## TeSeO4 in P42/m
the Bethe-Salpeter equation (on r2SCAN's bands) results
BSE binding energy of the lowest singlet exciton: 0.675 eV
energy of the first bright exciton relative to the lowest singlet exciton: 0.000 meV
energy of the first non-dark singlet exciton relative to the lowest singlet: 0.000 meV
total oscillator strength of the first bright excitonic transition: 5.13 per nm³
lowest bright exciton oscillator strength for optimally polarised light: 15.4 per nm³
singlet–triplet exchange splitting of the lowest exciton: 518.4 meV

## monoclinic TaF3 in C2/m, monoclinic
r2SCAN+rVV10 results
E_f: -2.87 eV atom⁻¹

## cubic LiTaIrGa in F-43m, cubic
r2SCAN+rVV10 results
modulus of rigidity: 96 GPa
Young modulus: 248 GPa

## rhombohedral Ti3Mo4C7 in R3m, rhombohedral
r²SCAN results
ρph(300 K) along the best-conducting direction (r2SCAN, SOC-corrected where applicable): 22.04 uOhm cm

## Bi2In4S9 in P21/m
HSE results
theoretical smallest direct band-gap energy Eg,dir: 2.55 eV

## tetragonal La3Ag(001) slab in P4/mmm, tetragonal
r²SCAN results
surface energy γ: 0.67 J/m²

## monoclinic wolframite-type CuWO4
r2SCAN+U results
cell volume per atom: 10.9 Å³/atom
lab value: CuWO4 (P-1): volume 11.02 Å³/atom (diffraction)

## Zr3TiNbBeB9 in P3m1
r²SCAN results
modulus of rigidity: 235 GPa
Young modulus: 534 GPa

## rhombohedral CdZnSn2GeTe5 in R3m, rhombohedral
r2SCAN, on the structure from r2SCANh results
high-frequency dielectric constant calculated with r2SCAN: 17.70

## cubic Bi3Rh3O11(111) slab in Pn-3, cubic
GGA-PBEsol results
surface energy γ: 1.24 J/m²

## tetragonal CoRuSi3 in P-4c2, tetragonal
r²SCAN results
cell volume per atom: 13.0 Å³/atom

## MgCdI4 in I-4
r2SCAN+rVV10 results
net magnetic moment μ: 0.00 μ_B/atom